{"formula": "LuPd", "sg": "P21/m", "xc": "r2SCAN", "V/N [Å^3/atom]": 20.8, "expt.": "LuPd (Pm-3m): volume = 20.04 Å³/atom (diffraction)"}
{"formula": "Ga2Al2N3As", "sg": "#35", "xc": "LDA", "V/N [Å^3/atom]": 13.1}
{"formula": "strontium selenate (SrSeO4)", "sg": "#88", "case": "-2.25% biaxial strain in the (001) plane", "xc": "vdW-DF-cx", "V/N [Å^3/atom]": 13.8, "expt.": "unstrained SrSeO4 (P21/c): volume = 14.52 Å³/atom (diffraction)"}
{"formula": "ordered GeS0.2Se0.4Te0.4", "sg": "#107", "xc": "HSE06", "V/N [Å^3/atom]": 24.2}
{"formula": "ordered Hg0.25Zn0.75S0.25Te0.75", "sg": "#160", "xc": "Stillinger-Weber (force field)", "V/N [Å^3/atom]": 27.1}
{"formula": "Ba4SrAu2S4O4", "sg": "#71", "xc": "PBEsol", "V/N [Å^3/atom]": 22.1}
{"formula": "zirconium disulfide (ZrS2)", "sg": "#166", "xc": "r²SCAN+D3(BJ)", "V/N [Å^3/atom]": 23.3}
{"formula": "Ba8P4SO", "sg": "C2/m", "xc": "HSE06", "V/N [Å^3/atom]": 34.7}
{"formula": "ordered Ba0.75Sr0.25HfO3", "sg": "#38", "case": "+1.2% biaxial strain in the (001) plane", "xc": "PET-MAD-S 1.6 (machine-learned potential)", "V/N [Å^3/atom]": 14.6}
{"formula": "La2GaAl2Ge", "sg": "P-6m2", "xc": "HISS+SOC", "V/N [Å^3/atom]": 23.9}
{"formula": "Nb-In-Sn compound NbInSn", "sg": "#63", "xc": "PBEsol", "V/N [Å^3/atom]": 20.3}
{"formula": "cadmium barium phosphide Cd2BaP2", "sg": "#139", "xc": "WC", "V/N [Å^3/atom]": 23.9}
{"formula": "C2H3AgClN", "sg": "#11", "xc": "r²SCAN+D3(BJ)", "V/N [Å^3/atom]": 13.2}
{"formula": "nickel zinc selenide Ni5ZnSe", "sg": "#123", "xc": "r²SCAN+rVV10", "V/N [Å^3/atom]": 11.9}
{"formula": "AgIn2PSe2", "sg": "#119", "case": "+0.5% biaxial strain in the (001) plane", "xc": "HSE06", "V/N [Å^3/atom]": 27.5}
{"formula": "CdAlSbSe", "sg": "R3m", "xc": "PBEsol", "V/N [Å^3/atom]": 28.6}
{"formula": "indium aluminum arsenide InAl2As3", "sg": "#119", "xc": "GFN1-xTB (tight binding)", "remark": "doubtful: it relaxed to a cell whose proportions differ from the given one's by over 8%", "V/N [Å^3/atom]": 23.0}
{"formula": "CaNbNO2", "sg": "#99", "xc": "PBEsol", "V/N [Å^3/atom]": 13.4}
{"formula": "MoIr2CuAl4", "sg": "P4mm", "xc": "PBEsol", "V/N [Å^3/atom]": 13.6}
{"formula": "Ti-Cd-Cu compound Ti6Cd2Cu", "sg": "#69", "case": "+0.75% uniaxial strain along [010]", "xc": "HISS", "V/N [Å^3/atom]": 17.3}
{"formula": "lead hafnate (PbHfO3)", "sg": "#160", "xc": "BLYP", "V/N [Å^3/atom]": 15.2, "expt.": "PbHfO3 (Pbam): volume = 14.10 Å³/atom (100 K, diffraction)"}
{"formula": "Co-Mn compound CoMn7", "sg": "#225", "xc": "TM", "remark": "doubtful", "V/N [Å^3/atom]": 10.4}
{"formula": "Ca2Co4B4ON", "sg": "#65", "case": "+1.2% uniaxial strain along [100]", "xc": "r²SCAN+rVV10", "V/N [Å^3/atom]": 10.2}
{"formula": "BaSrGe4P4", "sg": "P2/m", "xc": "rVV10", "V/N [Å^3/atom]": 24.2}